Calculated properties

SevenNet-l3i5 (machine-learned potential) run on VFe4AlSi2 (R-3m), -2.25% biaxial strain in the (10-10) plane finished: atomic volume = 10.9 Å³/atom
DFT (PBEsol) run on Sc4N2O3 (C2/m) finished: atomic volume = 12.2 Å³/atom
MACE-MPA-0 (machine-learned potential) run on ordered PbSnSe0.5Te1.5 (R3m) finished: atomic volume = 32.9 Å³/atom
DFT (LDA) run on Rb2LiBi (Cmcm) finished: atomic volume = 37.6 Å³/atom
TM run on cesium lithium magnesium sulfide CsLiMgS2 (I-4m2) finished: atomic volume = 24.0 Å³/atom
DFT (PBEsol) run on InNbF6 (Fm-3m) finished: atomic volume = 24.9 Å³/atom
PET-OMat-S+D3(BJ) (machine-learned potential) run on potassium copper antimonide K5CuSb2 (R-3m) finished: atomic volume = 34.4 Å³/atom
DFT (r2SCAN) run on indium aluminum phosphide InAl2P3 (I-4m2) finished: atomic volume = 22.1 Å³/atom
DFT (r2SCAN) run on potassium sodium silver oxide K4Na3AgO4 (I-42m) finished: atomic volume = 16.5 Å³/atom
r2SCAN+D3(BJ) run on Ag2HgS2SeSnTe (P1) finished: atomic volume = 26.9 Å³/atom
PET-OMAD-S (machine-learned potential) run on yttrium tin antimonide YSn3Sb4 (Pm-3m) finished: atomic volume = 28.8 Å³/atom
DFT (PBEsol) run on Ga2GeTe4 (C2/m) finished: atomic volume = 27.5 Å³/atom
DFT (PBEsol) run on lithium platinum antimonide Li2PtSb (F-43m) finished: atomic volume = 15.5 Å³/atom
PET-OMAD-S (machine-learned potential) run on HfRuAl2 (F-43m) finished: atomic volume = 15.6 Å³/atom
PET-OMat-S (machine-learned potential) run on yttrium manganese cobalt germanide YMnCoGe2 (F222) finished: atomic volume = 16.6 Å³/atom
hybrid DFT (HSE06) run on ordered Mg0.25Cd0.25Zn0.5 (I4/mmm) finished: atomic volume = 18.4 Å³/atom
PET-OMAD-S (machine-learned potential) run on rock-salt SnSe (Fm-3m) finished: atomic volume = 26.3 Å³/atom [experiment: volume 27.27 Å³/atom (diffraction)]
DFT (PBEsol) run on tantalum niobium nitride Ta5NbN6 (Imm2) finished: atomic volume = 11.2 Å³/atom
DFT (PBEsol) run on Pt-Ga compound Pt8Ga (I4/mmm) finished: atomic volume = 14.9 Å³/atom
vdW-DF3-opt2 run on potassium calcium tantalum oxide KCa2TaO5 (Immm) finished: atomic volume = 14.4 Å³/atom
SCAN run on ordered Rb1.5K0.5Se (P-4m2) finished: atomic volume = 41.8 Å³/atom
SevenNet-0 (machine-learned potential) run on BiLu3O6Sb2 (C2/m) finished: atomic volume = 17.5 Å³/atom
DFT (PBEsol) run on AgOTe (P1) finished: atomic volume = 19.4 Å³/atom
DFT (r2SCAN) run on hafnium carbide Hf2C (P-3m1) finished: atomic volume = 16.5 Å³/atom